DFT results

lutetium manganese germanide (LuMn2Ge2) (space group I4/mmm), (100) slab, thickness t = 7.7 Å / PBEsol / work function: 4.3 eV
scandium vanadium oxide (Sc2VO5) (space group I-4) / r²SCAN / lattice constant a: 7.775 Å / lattice constant c: 14.54 Å; vs lab value: a = 7.79, c = 14.605 Å (296 K, diffraction)
magnesium tin telluride (MgSn5Te6) (space group C2/m), (010) slab, thickness t = 13.2 Å / r²SCAN / ionization energy: 4.7 eV
magnesium lanthanum nickel arsenide (MgLaNi2As2) (space group P-3m1) / PBEsol / elastic constant C33: 148.8 GPa / elastic constant C44: 56.55 GPa / Poisson's ratio (Hill average): 0.286 / longitudinal speed of sound in a polycrystal: 5.154 km/s / transverse speed of sound in a polycrystal: 2.823 km/s / elastic Debye temperature: 365.3 K
S1 Sn1 Te1 (space group C2), neutral V(S) defect (site 2 of 2), 24-atom supercell, referenced to the pure elements / HSE06 (remark: doubtful: it includes the strain energy of another functional's geometry) / formation energy: 0.9 eV
MnRuCoSn intermetallic (space group F-43m) / MACE-MPA-0 (machine-learned potential) / formation energy: -0.1 eV per atom
O4 Se1 Te1 (space group C222_1) / AM05 / bulk modulus: 27 GPa
Rh2Pt3 (space group I4/mmm), (110) surface, 7.7 Å film / HSE06 / work function: 5.5 eV